trigonal Te (P3121), +2% biaxial strain in the (0001) plane | HSE06 hybrid DFT (remark: doubtful: the step to a band edge, which was taken from another method's bands, may not hold here) | calculated band-gap energy: 0.42 eV [observed: unstrained Te (P3121): band gap 0.34 eV (crystalline Te)]
trigonal SnMoSi (No. 153), -1% biaxial strain in the (0001) plane | r2SCAN+D3(BJ) | calculated band-gap energy: 0.30 eV
trigonal NbBiSr₂Te₆ (No. 164) | DFT (PBEsol) | calculated band-gap energy: 0.00 eV
SiO2 (P6222) | GLLB-SC | calculated band-gap energy: 9.56 eV [observed: SiO2 (amorphous, fused silica): band gap 9.0 eV (298 K)]
orthorhombic NiPtFe₂ (No. 47), +1.6% biaxial strain in the (010) plane, other dimensions held | DFT (PBEsol) | calculated band-gap energy: 0.00 eV
hexagonal CuAuRb₆O₂ (No. 187) | r2SCAN0 | calculated band-gap energy: 2.82 eV
trigonal Mo₂Se₃Te (No. 156), +1.6% biaxial strain in the (0001) plane, other dimensions held | PBEsol0 | calculated band-gap energy: 1.64 eV [observed: Mo2Se3Te (alloy, P63/mmc): optical gap 1.42 eV (1 layer, photoluminescence peak)]
cubic Mg₄Se₃S (No. 221) | HSE06 hybrid DFT | calculated band-gap energy: 2.76 eV
hexagonal SbTe (No. 194), started as NiAs type | HSE06 hybrid DFT | calculated band-gap energy: 0.00 eV
Al4O5 (Cmcm), at 10 GPa | PBE+D3(BJ) | calculated band-gap energy: 0.98 eV
trigonal GaInPSb (No. 156), at 3 GPa | HSE06+D3(BJ) | calculated band-gap energy: 0.86 eV
ZnSiN2 (R-3m), on the lattice of ZnGeN2 | HSE06@PBE | calculated band-gap energy: 2.78 eV
tetragonal Co₂TiZrP₂ (No. 115) | HSE03 | calculated band-gap energy: 1.60 eV
monoclinic Ga₂InAlO₆ (No. 8), on the lattice of ScInGa2O6 | DFT (PBE) | calculated band-gap energy: 1.63 eV
Ca2SnPBr3 (P4/mmm) | MS2 | calculated band-gap energy: 0.00 eV
rhombohedral Co₃Mn (No. 166), -1.5% biaxial strain in the (0001) plane | revPBE | calculated band-gap energy: 0.00 eV
tetragonal SnZrSr₂O₆ (No. 123), on the lattice of Ba2ZrSnO6 | AM05 | calculated band-gap energy: 2.84 eV
willemite-II Si₃N₄, +3.38% shear strain between [001] and [110] | HSE06@PBE | calculated band-gap energy: 5.28 eV [observed: unstrained Si3N4 (amorphous): band gap 5.0 eV (298 K)]
hexagonal ZnNaCO₃F (No. 187), at 2 GPa | vdW-DF-cx | calculated band-gap energy: 2.11 eV
hexagonal TaSi₂, +3% uniaxial strain along [1-100] | SCAN | calculated band-gap energy: 0.00 eV [observed: unstrained TaSi2 (P6422): band gap 0 eV (a metal, no gap)]
orthorhombic GaLuPAs (No. 25), +1.6% biaxial strain in the (010) plane, other dimensions held | r2SCAN meta-GGA | calculated band-gap energy: 0.53 eV
cubic TiSrO₃ | HSE06 hybrid DFT | calculated band-gap energy: 3.18 eV [observed: band gap 3.2 eV (298 K)]
monoclinic NiCoMn₂ (No. 10), -1.2% biaxial strain in the (001) plane | r2SCAN meta-GGA | calculated band-gap energy: 0.00 eV
cubic WZn₄O₇ (No. 216), +1% biaxial strain in the (111) plane | HSE06@PBE | calculated band-gap energy: 4.67 eV